First-principles data

Q: What does HSE06 give for Cu4As (I4/m) (-2.4% uniaxial strain along [110])?
A: The volume is 12.9 A^3/atom.

Task: estimate the r2SCAN+D3(BJ) result for CuSe (copper(II) selenide) (Pmmn).
Answer: volume 18.0 A^3/atom
In the lab, CuSe (P63/mmc) shows a volume of 19.31 Å³/atom (diffraction).

Q: What does OFR2 give for In (I4/mmm) (-1.5% biaxial strain in the (100) plane)?
A: The volume is 25.3 A^3/atom.
Experimentally, unstrained In (I4/mmm) has a volume of 25.49 Å³/atom (diffraction).

Q: What does PBEsol give for Cs2LiTlCl6 (Fm-3m)?
A: The volume is 27.5 A^3/atom.

Q: What does PBEsol give for Hg4MnSe2Te3 (Imm2) (remark: not the ground state)?
A: The volume is 31.2 A^3/atom.

Task: estimate the PET-OMat-S (machine-learned potential) result for Pd5Sn7 (I4mm) (-1.5% uniaxial strain along [100]).
Answer: volume 21.6 A^3/atom

Task: estimate the PBEsol result for AlBiO3 (C2/m) (+2% biaxial strain in the (001) plane).
Answer: volume 12.4 A^3/atom

Q: What does HSE12s give for BaSrGaGe (Amm2)?
A: The volume is 32.8 A^3/atom.